crystal	symmetry	system	functional	remark	net magnetic moment μ [μB/atom]	experimental value
NiBF5	#85	-	PBE+U	-	0.0	-
Al3Mn	#221	-	DFT (r2SCAN)	-	0.8	-
CuGaO2	#65	Cmmm starting geometry, form 1	DFT (LDA)	-	0.0	-
MgFeSiO4 olivine	-	-	PBE+U	-	0.0	-
SrCo9Sn2	#127	-	DFT-PBE	-	1.0	-
NaTiMn2F10	#43	-	PBE+U	-	0.6	-
NaCrSSe	#160	-	mBJ	-	0.8	-
GdNi2Si2	#139	-	DFT-PBEsol	-	1.4	-
MnFePtNi	P3m1	-	revPBE	doubtful	0.1	-
PdNi3Si6	#166	-	DFT-PBE	-	0.0	-
Fe3Co	Cmmm	-0.75% uniaxial strain along [001]	DFT (LDA)	-	2.0	unstrained Fe3Co (phase not stated): saturation moment per atom 2.5 μB (approximate peak value of Fe-Co alloys near this composition)
WCrO4	#113	biaxial ε_∥ = +3%, (110) plane	DFT (r2SCAN)	-	0.0	-
CsNiGaF6	#74	-	PBE+U	-	0.0	-
MnSe	#166	biaxial ε_∥ = +2%, (11-20) plane	DFT (LDA)	-	0.0	-
Bi2FeAlO6	#146	uniaxially strained by -1.5% along [0001]	DFT-PBE	not the ground state	0.5	-
PbCaFe2O6	#123	-	DFT-PBE	-	0.7	-
yavapaiite-type BaMoP2O8	-	biaxial ε_∥ = +1%, (001) plane	DFT-PBEsol	-	0.2	-
Cs2TiPCl	#187	-	DFT (LDA)	-	0.4	-
RhCo	P-6m2	-	DFT (LDA)	-	1.2	-
Pd3Fe	#59	-	vdW-DF	-	1.0	Pd3Fe (Pm-3m): saturation moment per atom 1.147 μB (experimental moment per unit cell)
CuIn2SnO6	#187	-	DFT-PBEsol	-	0.1	-
TeMoN2Br2	#187	-	DFT (LDA)	doubtful	0.0	-
MgMnO2	R-3m	-	DFT-PBEsol	not the ground state	1.2	-
TiCrN2	#156	-	rSCAN	-	0.6	-